Within r2SCAN, Ba2CuReO6 (R-3m) is found to have a volume per atom of 14 Å^3/atom.
orthorhombic BaCeAgS<sub>3</sub> (Cmcm) was studied in r2SCAN+rVV10, where its volume per atom equals 25 Å^3/atom.
Within r2SCAN, tetragonal Ba<sub>2</sub>AuIn (P4/mmm) is found to have a volume per atom of 35 Å^3/atom.
Within r2SCAN, hexagonal Sc<sub>3</sub>Ru<sub>3</sub>Sn<sub>2</sub>Si (P-62m) is found to have a volume per atom of 17 Å^3/atom.
Within r2SCAN, Ca2Ir2In3Ga (Cm) is found to have a volume per atom of 22 Å^3/atom.
Within r2SCAN, orthorhombic BaAgP<sub>3</sub>O<sub>9</sub> (P2<sub>1</sub>2<sub>1</sub>2<sub>1</sub>) is found to have a volume per atom of 14 Å^3/atom. In experiments on BaAgP3O9 (P212121), the volume is 14.38 Å³/atom (diffraction).
tetragonal AgAl (P4/nmm) was studied in r2SCAN, where its volume per atom equals 16 Å^3/atom. In the lab, AgAl (R-3m) shows a volume of 17.18 Å³/atom (diffraction).
Within r2SCAN+rVV10, RbTc3Br10 (C2/m) is found to have a volume per atom of 29 Å^3/atom.
C3H7Br2NO2Pb (P21/c) was studied in r2SCAN+rVV10, where its volume per atom equals 13 Å^3/atom. As measured, C3H7Br2NO2Pb (P21/c) has a volume of 12.67 Å³/atom (82 K, diffraction).
Within r2SCAN, monoclinic Ti<sub>4</sub>V<sub>3</sub> (P2<sub>1</sub>/m) is found to have a volume per atom of 16 Å^3/atom.
ScMnRh2 (P4/mmm) was studied in r2SCAN, where its volume per atom equals 15 Å^3/atom.
Within r2SCAN, MgV2Ru3 (P4/mmm) is found to have a volume per atom of 14 Å^3/atom.